Computed values

monoclinic Ga$_4$As$_3$P (space group Cm), -3% biaxial strain parallel to (001) / GW (G0W0 from PBE) / calculated energy gap: 1.42 eV; vs experiment: Ga4As3P (alloy, F-43m): band gap = 1.72 eV (film, photoluminescence)
BaSrHf2O6 (space group Amm2) / WC (remark: doubtful) / reciprocal of the direction-averaged inverse hole effective mass: 1.201 mₑ
orthorhombic AuCdGa$_4$ (space group Pmn2$_1$) / PET-OMat-S (machine-learned potential) / atomic volume: 20.4 Å³ per atom
BaC2 (space group I4/mmm), on the lattice of CaC2 / DFT (r2SCAN) (remark: doubtful) / density of states within about 0.2 eV of the Fermi energy: 0.114 states/eV per atom
Pt2In (space group P63/mmc), at 20 GPa / DFT (r2SCAN) / atomic volume: 15.6 Å³ per atom
trigonal AlBN$_2$ (space group P3m1) / DFT (LDA) / static dielectric constant ε$_0$: 10.0
tetragonal HfTiO$_4$ (space group P4/mmm) / GW (G0W0 from PBE) / calculated energy gap: 2.72 eV; vs experiment: HfTiO4 (orthorhombic, Pbcn): optical gap = 3.42 eV (nanostructure, nanocrystalline sputtered film, allowed indirect transition, optical transmission)
cubic SnSTe (space group F$\bar{4}$3m) / DFT (LDA) / density of states within about 0.4 eV of the Fermi energy: 0.369 states/eV per atom
monoclinic SnSi$_2$Ge$_3$ (space group Cc) / GFN1-xTB (tight binding) / Hill-averaged shear modulus G$_H$: 34.02 GPa / VRH-averaged elastic modulus E: 88.71 GPa / maximum zone-centre phonon frequency ω$_{max}$ of the modelled cell: 350.0 cm-1 / relative energy E$_{rel}$ (reference: Imm2 ordering): -2.746 meV/atom
tetragonal MgGeO$_2$ (space group P4mm) / DFT (LDA) / calculated energy gap: 1.45 eV
WMoO$_6$, 2D form, +2% in-plane uniaxial strain perpendicular to the shortest lattice vector, other dimensions fixed / DFT (PBE) / electron band mass: 0.69 mₑ
rhombohedral GaAl$_3$O$_6$ (space group R3), +3% uniaxial deformation along [0001] / PBE+D3(BJ) / calculated lowest direct band-gap energy E$_{dir}$: 4.606 eV; vs experiment: GaAl3O6 (alloy, R-3c): band gap = 7.88 eV (film, XPS energy-loss onset)
HfMoO5 (space group Pm), +1.5% biaxial strain in the (001) plane / DFT (PBE) / reciprocal of the direction-averaged inverse hole effective mass: 2.179 mₑ / strain energy E$_s$: 4.389 meV/atom / average in-plane normal stress (+ tensile, − compressive): 3.328 GPa
cubic MnS$_2$ (space group Pa$\bar{3}$), NM calculation / DFT (PBEsol) / atomic volume: 13.3 Å³ per atom
Nb3Sb (space group Pm-3n), -2.4% biaxial strain in the (001) plane / CHGNet 0.3.0 (machine-learned potential) / softest optical mode frequency at q = 0 (negative if unstable): 75.62 cm-1
tetragonal RuCo$_2$TiSi$_8$ (space group P4/mmm) / DFT (PBEsol) / calculated energy gap: 0.00 eV